MVS gives Co3 Cu1 Ti4 (#47) (+1.5% [100]/[010] shear strain) a magnetic moment of 0.21 μ_B/atom. HSE06+D3(BJ) gives CuSiO3 (copper metasilicate) (#51) (+3% strain along the [010] axis, no transverse cell relaxation) (remark: not the ground state) a magnetic moment of 0.20 μ_B/atom. LDA predicts that Ir2 Ni1 (#164) (+1% [11-20] uniaxial strain) has a magnetic moment of 0.00 μ_B/atom. PBEsol predicts that Ba1 Fe2 N6 Sr1 (#225) has a magnetic moment of 0.59 μ_B/atom. PBEsol predicts that Cr1 Ge1 Sr1 (#129) (remark: not the ground state) has a magnetic moment of 0.98 μ_B/atom. LDA gives CuAuF4 (C2/m) a magnetic moment of 0.00 μ_B/atom. mBJ gives La1 Mn1 O6 Sb1 (#149) (biaxially strained by -3% in the (10-10) plane, cell otherwise fixed) a magnetic moment of 0.33 μ_B/atom. PBEsol predicts that Gd1 N1 Sn1 (#129) has a magnetic moment of 2.20 μ_B/atom. LDA gives Sc3Co2Ga (P4/mmm) (-2.4% uniaxial strain along [001]) a magnetic moment of 0.09 μ_B/atom. WC gives VRh2Sn (I4/mmm) a magnetic moment of 0.34 μ_B/atom. r2SCAN0 predicts that MnO (manganese(II) oxide) (#36) (-1% biaxial strain parallel to (001)) has a magnetic moment of 0.00 μ_B/atom. r2SCAN+D3(BJ) predicts that Mo1 S3 Ta1 Te1 (#156) (+1% biaxial strain parallel to (0001)) (remark: doubtful: two programs disagree under rVV10) has a magnetic moment of 0.13 μ_B/atom. MS2 predicts that MnPd2O6 (P-31m) has a magnetic moment of 0.33 μ_B/atom. HSE06 gives Li3 O4 U1 (#139) (+3% strain along the [100] axis, no transverse cell relaxation) a magnetic moment of 0.12 μ_B/atom. r2SCAN gives inverse Heusler Mn2CoSi (F-43m) (remark: doubtful) a magnetic moment of 0.75 μ_B/atom. r2SCAN+rVV10 predicts that Co2 Pd1 Pt1 (#123) has a magnetic moment of 1.25 μ_B/atom. r2SCAN+D3(BJ) predicts that Zr5VAu2 (P-4m2) (remark: not the ground state) has a magnetic moment of 0.24 μ_B/atom. LDA predicts that Al3 In3 Mn2 Ru4 (#139) (fixed Mn2Fe4Al3In3 cell) has a magnetic moment of 0.50 μ_B/atom. TPSS gives L12 Ni3Pd a magnetic moment of 0.61 μ_B/atom. Experimentally, Ni0.75Pd0.25 (alloy, Fm-3m) has a saturation moment per atom of 0.59 μB. SCAN+rVV10 predicts that Co1 Ga2 Nb1 (#123) (-3% [100] uniaxial strain) has a magnetic moment of 0.17 μ_B/atom. r2SCANh predicts that Ba2 Er2 O5 (#12) (biaxially strained by +2.25% in the (010) plane, cell otherwise fixed) has a magnetic moment of 0.67 μ_B/atom. r2SCAN gives FeAl (iron monoaluminide) (#74) (+1% biaxial strain parallel to (001)) a magnetic moment of 1.11 μ_B/atom. r2SCAN+rVV10 predicts that Mn1 Rh1 Sn1 Ti1 (#216) (fixed TiMnCoSn cell) has a magnetic moment of 0.00 μ_B/atom. PBEsol+SOC gives HfVS2Se2 (C2/m) a magnetic moment of 0.17 μ_B/atom.